At the DFT-PBEsol level, Ag2B (Fm-3m) shows a N(E) within ~0.4 eV of E_F of 0.399 states/eV per atom. According to r2SCAN+rVV10, Sc₂CoNi₅B₄ (Cmmm, orthorhombic) has a N(E) within ~0.4 eV of E_F of 0.461 states/eV per atom. According to optB86b-vdW, La₄AlPt₃Ge₄ (C2, monoclinic) has a N(E) within ~0.4 eV of E_F of 0.676 states/eV per atom. At the HSEsol level, Mo4W (P-1) shows a N(E) within ~0.4 eV of E_F of 0.457 states/eV per atom. According to r2SCAN+SOC, Y₃Zr₃Sb₂As₄ (P1̄, triclinic) has a N(E) within ~0.4 eV of E_F of 0.424 states/eV per atom. At the DFT (LDA) level, Ta₂Co₃Ru₃ (Fmmm, orthorhombic) shows a N(E) within ~0.4 eV of E_F of 1.040 states/eV per atom and an E_mix (ref. TaCo₃ and TaRu₃, both Pm3̄m) of 29.66 meV/atom. According to HSEsol, Nb₁₀FeCo (I4/mmm, tetragonal) has a N(E) within ~0.4 eV of E_F of 0.827 states/eV per atom, a spin polarization around the Fermi energy of 11.18 %, a largest local spin magnetic moment μ_spin of 2.784 μB and an E_mix (ref. Nb₅Fe and Nb₅Co, both P4/mmm) of -78.39 meV/atom. According to DFT-PBEsol, ScNiGe (Pnma, orthorhombic) (in the unit cell of TiNiGe) has a N(E) within ~0.4 eV of E_F of 0.478 states/eV per atom. At the DFT-HSE06 level, CoRhAs2 (Pmn21) shows a N(E) within ~0.4 eV of E_F of 0.336 states/eV per atom, a polycrystalline shear modulus in the Voigt-Reuss-Hill approximation of 76.16 GPa, a Young's modulus E in the Hill approximation of 199.5 GPa, a highest Gamma-point phonon wavenumber of the calculated cell of 312.3 cm^-1, an E_mix (ref. RhAs and CoAs, both Pnma) of 43.84 meV/atom and a Poisson's ratio ν_H in the Hill approximation of 0.310. According to DFT-PBEsol, Zr₆In₃CAs₂ (Cm, monoclinic) has a N(E) within ~0.4 eV of E_F of 0.504 states/eV per atom, a polycrystalline shear modulus in the Voigt-Reuss-Hill approximation of 53.72 GPa, a Young's modulus E in the Hill approximation of 136.7 GPa, a highest Gamma-point phonon wavenumber of the calculated cell of 524.2 cm^-1, an E_mix (ref. Zr₂InAs and Zr₂InC, both R3m) of 39.4 meV/atom and a Poisson's ratio ν_H in the Hill approximation of 0.272. At the optB86b-vdW level, TiNb₂Ni₂Ru (I4/mmm, tetragonal) shows a N(E) within ~0.4 eV of E_F of 0.849 states/eV per atom. At the DFT-PBEsol level, Sr₂Ag₄Ga₂SnSi (C2, monoclinic) (remark: doubtful: it relaxed to a cell whose proportions differ from the given one's by over 8%) shows a N(E) within ~0.4 eV of E_F of 0.407 states/eV per atom, a highest Gamma-point phonon wavenumber of the calculated cell of 254.5 cm^-1 and an E_mix (ref. SrAg₂GaSn and SrAg₂GaSi, both Imm2) of -3.837 meV/atom. Experiment gives unstrained CuWO4 (triclinic cuproscheelite, P-1) an ordered moment of 0.67 μB (for Cu). At the DFT (LDA) level, monoclinic wolframite-type CuWO4 (P2/c) (+2% biaxial strain in the (010) plane) (remark: not the ground state) shows a N(E) within ~0.4 eV of E_F of 0.291 states/eV per atom, a spin polarization around the Fermi energy of -15.41 % and a largest local spin magnetic moment μ_spin of 0.497 μB. At the DFT-r2SCAN level, NbMo₂W (P4/mmm, tetragonal) shows a N(E) within ~0.4 eV of E_F of 0.467 states/eV per atom, a highest Gamma-point phonon wavenumber of the calculated cell of 276.6 cm^-1 and an E_mix (ref. NbW₃ and NbMo₃, both P4/mmm) of -24.15 meV/atom. According to r2SCAN+D3(BJ)-ATM+SOC, Sc₆P₃TeSe₂ (C2/m, monoclinic) has a N(E) within ~0.4 eV of E_F of 0.396 states/eV per atom. At the r2SCAN+D3(BJ) level, HfSnS₂Se₂ (P1̄, triclinic) shows a N(E) within ~0.4 eV of E_F of 0.134 states/eV per atom. At the vdW-DF-C09 level, Li₂CdTi₆C₃ (Cm, monoclinic) shows a N(E) within ~0.4 eV of E_F of 0.696 states/eV per atom, a spin polarization around the Fermi energy of -2.54 % and a largest local spin magnetic moment μ_spin of 0.118 μB. According to vdW-DF3-opt2, BaLaTeS (C2/m, monoclinic) has a N(E) within ~0.4 eV of E_F of 0.453 states/eV per atom. According to DFT-PBEsol, FeBe₃ (P4/mmm, tetragonal) (+0.8% uniaxial strain parallel to [110]) (remark: not the ground state) has a N(E) within ~0.4 eV of E_F of 0.533 states/eV per atom, a highest Gamma-point phonon wavenumber of the calculated cell of 599.8 cm^-1, a largest local spin magnetic moment μ_spin of 1.029 μB, a strain energy of 0.518 meV/atom and a uniaxial stress (+ tensile, − compressive) of 2.004 GPa. At the TM level, Fe₃Cd (Cmmm, orthorhombic) (remark: doubtful: the cells may differ in a second way, such as a distortion that only some of them made, so their differences needn't come from the stated change) shows a N(E) within ~0.4 eV of E_F of 0.839 states/eV per atom and a spin polarization around the Fermi energy of -42.56 %. According to DFT-HSE06, Si₃As₄ (Fd3̄m, cubic) has a N(E) within ~0.4 eV of E_F of 0.308 states/eV per atom. At the HSE12s level, ordered Ba₀.₅Ca₁.₅La (P4/mmm, tetragonal) shows a N(E) within ~0.4 eV of E_F of 1.221 states/eV per atom. According to PBEsol+D3, InBi (P4/nmm, tetragonal) has a N(E) within ~0.4 eV of E_F of 0.354 states/eV per atom. According to AM05, Ti6Al3C2N (Cm) has a N(E) within ~0.4 eV of E_F of 0.445 states/eV per atom. At the DFT-HSE06 level, Sn2Cu (I4/mcm) shows a N(E) within ~0.4 eV of E_F of 0.346 states/eV per atom and a highest Gamma-point phonon wavenumber of the calculated cell of 137.2 cm^-1. At the AM05 level, Sn₅Se₆ (C2/m, monoclinic) shows a N(E) within ~0.4 eV of E_F of 0.422 states/eV per atom. At the DFT-PBEsol level, Pd₃In (Immm, orthorhombic) shows a N(E) within ~0.4 eV of E_F of 0.576 states/eV per atom. At the DFT-PBEsol level, Ti₂VBi (P4/mmm, tetragonal) shows a N(E) within ~0.4 eV of E_F of 0.934 states/eV per atom. At the SG4 level, Sc₂SiSe (C2/m, monoclinic) shows a N(E) within ~0.4 eV of E_F of 0.314 states/eV per atom. At the DFT-HSE06 level, Fe₆Co₃SiGe₂ (C2/m, monoclinic) shows a N(E) within ~0.4 eV of E_F of 0.283 states/eV per atom, a spin polarization around the Fermi energy of -10.91 %, a largest local spin magnetic moment μ_spin of 3.177 μB and an E_mix (ref. Fe₂CoGe and Fe₂CoSi, both P4/mmm) of 2.148 meV/atom. At the PBEsol+SOC level, Mn₂FeHf₃Sb₆ (P3̄1m, trigonal) shows a N(E) within ~0.4 eV of E_F of 0.725 states/eV per atom, a largest local spin magnetic moment μ_spin of 3.526 μB and a largest orbital moment magnitude on any atom of 0.179 μB. Experiment gives CrN (phase not stated) an ordered moment of 2.36 μB (for Cr, 4.2 K, low-temperature distorted phase, neutron diffraction). At the DFT-PBEsol level, CrN (I4/mmm, tetragonal) shows a N(E) within ~0.4 eV of E_F of 0.794 states/eV per atom and a largest local spin magnetic moment μ_spin of 1.957 μB.